Calculated properties

| Crystal | Symmetry | Case | experiment | Method | Result |
|---|---|---|---|---|---|
| LaTaN2O | Pmc21 | neutral N vacancy (4-fold site), 40-atom cell | undoped LaTaN2O (perovskite): optical gap = 2.0 eV (powder, 298 K, diffuse reflectance onset) | TASK | theoretical max. energy gap near EF 1.344 eV; theoretical energy of the lowest unoccupied state relative to the highest occupied state 0.000 eV |
| monoclinic GeSH2 | No. 8 | Si_Ge defect, on 1 of 9 sublattice sites | - | B3PW91 | theoretical max. energy gap near EF 3.306 eV; theoretical energy of the lowest unoccupied state relative to the highest occupied state 3.306 eV |
| cubic MgCd3Te4 | No. 215 | - | - | BLYP | theoretical max. energy gap near EF 1.052 eV; theoretical energy of the lowest unoccupied state relative to the highest occupied state 1.052 eV |
| rhombohedral Pb8S3SeTe4 | No. 166 | neutral Se_S defect, 32 atoms/cell | - | HSE | theoretical max. energy gap near EF 0.941 eV; theoretical energy of the lowest unoccupied state relative to the highest occupied state 0.941 eV |
| tetragonal RbLi2F3 | No. 139 | neutral V_Li defect, 30 atoms/cell | - | GGA-PBEsol | theoretical max. energy gap near EF 7.181 eV; theoretical energy of the lowest unoccupied state relative to the highest occupied state 0.000 eV |
| CdZn4Se2Te3 | Cm | neutral Zn vacancy (site 3 of 4), 30-atom cell | - | GGA-PBEsol | theoretical max. energy gap near EF 0.795 eV; theoretical energy of the lowest unoccupied state relative to the highest occupied state 0.000 eV |
| smirnite (Bi2TeO5) | - | Al_Te defect, on 1 of 4 sublattice sites | undoped Bi2TeO5 (Aem2): band gap = 3.21 eV | HSE06+D3(BJ) | theoretical max. energy gap near EF 1.611 eV; theoretical energy of the lowest unoccupied state relative to the highest occupied state 1.498 eV; total spin moment per cell 1 Bohr magnetons; largest on-site spin moment 0.227 Bohr magnetons |
| ThNCl | P4/nmm | - | band gap = 3.79 eV (UV-vis diffuse reflectance) | DFT-LDA | theoretical max. energy gap near EF 2.366 eV; theoretical energy of the lowest unoccupied state relative to the highest occupied state 2.366 eV |
| monoclinic GaAl6NP6 | No. 8 | Mg_Al defect (site 2 of 6), on 1 of 18 sublattice sites | - | TM | theoretical max. energy gap near EF 0.870 eV; theoretical energy of the lowest unoccupied state relative to the highest occupied state 0.000 eV |
| Mg2Zn5O7 | Imm2 | Hg substituting for Zn (site 1 of 3), 1 in 10 | - | WC | theoretical max. energy gap near EF 0.822 eV; theoretical energy of the lowest unoccupied state relative to the highest occupied state 0.822 eV |
| tetragonal PdPt3S4 | No. 84 | As_S defect, on 1 of 16 sublattice sites | - | HSE | theoretical max. energy gap near EF 1.116 eV; theoretical energy of the lowest unoccupied state relative to the highest occupied state 0.000 eV |
| monoclinic TeSe2 | No. 5 | - | - | DD-RSH-CAM | theoretical max. energy gap near EF 1.052 eV; theoretical energy of the lowest unoccupied state relative to the highest occupied state 1.052 eV |